Compound; Space group; experiment; Theory; Volume per atom [Å^3/atom]
BaPbCa2SbBiS; I4mm; -; PBEsol; 33
Ca4Ag3Bi; R-3m; -; r2SCAN; 27
Pt3Cu4; C2/m; -; PET-OMAD-S (machine-learned potential); 13
Ga4AlP3As2; F222; -; PET-OMAD-S (machine-learned potential); 21
BeCu2GeSe4; Amm2; -; optPBE-vdW; 21
CaZrO3; R-3; CaZrO3 (Pm-3m): volume = 12.99 Å³/atom (diffraction); SevenNet-0 (machine-learned potential); 14
ZrTiV4N2; Imma; -; SG4; 12
Al3InPAsSb2; Amm2; -; r2SCAN; 27
rock-salt SrPo; -; volume = 39.23 Å³/atom (diffraction); HSE06; 40
Sr2Au2PAs; P-6m2; -; PBEsol; 23
AlIn4GaP4As2; Cm; -; GFN1-xTB (tight binding); 25
MgZr3Co2; P4/mmm; -; PET-OMat-S (machine-learned potential); 18
TaAlCu4; F-43m; -; PET-OMat-S (machine-learned potential); 13
Nb5Tl; Cmmm; -; r2SCAN; 19
ScTiNi; Pnma; -; r2SCAN; 17
ScCo2Ga3; Cmcm; -; r2SCAN; 15